Computed values

1. wurtzite GaN (space group P63mc), -3% uniaxial strain along [0001]: DFT-PBEsol a-axis length 3.202 Å, lattice parameter c 5.028 Å, theoretical density 6.229 g/cm³, average nearest-neighbor distance 1.928 Å, smallest first-neighbour distance of gallium 1.928 Å, maximum first-shell Ga–neighbour separation r$_{max}$ 1.939 Å [measured: unstrained GaN (P63mc): density 6.1 g/cm³ (298 K); unstrained GaN (wurtzite, P63mc): a = 3.189, c = 5.186 Å (quoted experimental value)]
2. rock-salt SnAs (space group Fm-3m): DFT-PBEsol a-axis length 5.712 Å, theoretical density 6.900 g/cm³, average nearest-neighbor distance 2.856 Å, smallest first-neighbour distance of tin 2.856 Å, maximum first-shell Sn–neighbour separation r$_{max}$ 2.856 Å [measured: a = 5.725 Å (NaCl-type, diffraction)]
3. rutile-type iridium(IV) oxide, -1.2% biaxial strain parallel to (001): DFT-PBEsol a-axis length 4.418 Å, lattice parameter c 3.178 Å, theoretical density 12.01 g/cm³, average nearest-neighbor distance 1.938 Å, smallest first-neighbour distance of iridium 1.938 Å, maximum first-shell Ir–neighbour separation r$_{max}$ 1.983 Å [measured: unstrained IrO2 (rutile, P42/mnm): a = 4.49, c = 3.14 Å; unstrained IrO2 (tetragonal, P42/mnm): density 11.7 g/cm³ (298 K)]
4. D022 vanadium trialuminide, +3% biaxial strain parallel to (001): DFT-r2SCAN a-axis length 3.856 Å, lattice parameter c 8.146 Å, theoretical density 3.615 g/cm³, average nearest-neighbor distance 2.727 Å, smallest first-neighbour distance of vanadium 2.727 Å, maximum first-shell V–neighbour separation r$_{max}$ 2.805 Å [measured: unstrained VAl3 (I4/mmm): a = 3.777, c = 8.324 Å (powder X-ray diffraction)]
5. SiSn (space group P$\bar{6}$m2, No. 187), -0.8% biaxial strain parallel to (0001): DFT-r2SCAN a-axis length 4.198 Å, lattice parameter c 7.013 Å, theoretical density 4.555 g/cm³, average nearest-neighbor distance 2.477 Å, smallest first-neighbour distance of silicon 2.366 Å, maximum first-shell Si–neighbour separation r$_{max}$ 2.588 Å
6. InTe (indium(II) telluride) (space group Fm$\bar{3}$m, No. 225): DFT-PBEsol a-axis length 6.160 Å, theoretical density 6.890 g/cm³, average nearest-neighbor distance 3.080 Å [measured: a = 6.154 Å; InTe (I4/mcm): density 6.29 g/cm³ (298 K)]
7. NaInS$_{2}$ (space group R$\bar{3}$m, No. 166): DFT-PBEsol a-axis length 3.800 Å, lattice parameter c 19.89 Å, theoretical density 4.045 g/cm³, average nearest-neighbor distance 2.694 Å [measured: a = 3.803, c = 19.89 Å (α-NaFeO2 type, X-ray diffraction)]
8. rhombohedral nickel subsulphide: DFT-PBEsol a-axis length 5.638 Å, lattice parameter c 7.006 Å, theoretical density 6.204 g/cm³, average nearest-neighbor distance 2.218 Å [measured: a = 5.746, c = 7.134 Å (heazelwoodite, rhombohedral), density 5.87 g/cm³]
9. CdAs$_{2}$ (cadmium diarsenide) (space group I4$_{1}$22, No. 98), -2.4% biaxial strain parallel to (001): DFT-PBEsol a-axis length 7.766 Å, lattice parameter c 4.776 Å, theoretical density 6.047 g/cm³, average nearest-neighbor distance 2.528 Å, smallest first-neighbour distance of arsenic 2.454 Å, maximum first-shell As–neighbour separation r$_{max}$ 2.675 Å [measured: unstrained CdAs2 (tetragonal, I4122): a = 7.954, c = 4.678 Å (300 K), density 5.64 g/cm³]
10. 2H-zinc(II) sulfide, +1% biaxial strain parallel to (0001): DFT-PBEsol a-axis length 3.816 Å, lattice parameter c 6.163 Å, theoretical density 4.163 g/cm³, average nearest-neighbor distance 2.325 Å, smallest first-neighbour distance of zinc 2.325 Å, maximum first-shell Zn–neighbour separation r$_{max}$ 2.330 Å [measured: unstrained ZnS (wurtzite 2H, P63mc): density 4.09 g/cm³ (X-ray density); unstrained ZnS (wurtzite, P63mc): a = 3.81, c = 6.23 Å]
11. GaAl2PAs2 (space group I-4m2): DFT-PBEsol a-axis length 3.969 Å, lattice parameter c 16.76 Å, theoretical density 3.830 g/cm³, average nearest-neighbor distance 2.417 Å
12. beta-Zr (space group Im-3m): DFT-PBEsol a-axis length 3.521 Å, theoretical density 6.943 g/cm³, average nearest-neighbor distance 3.049 Å, average bond length from Zr to its 8 closest atoms 3.049 Å [measured: a = 3.609 Å (BCC, above 862 C), density 6.47 g/cm³ (β, bcc, high-temperature phase, actual measurement temperature unclear)]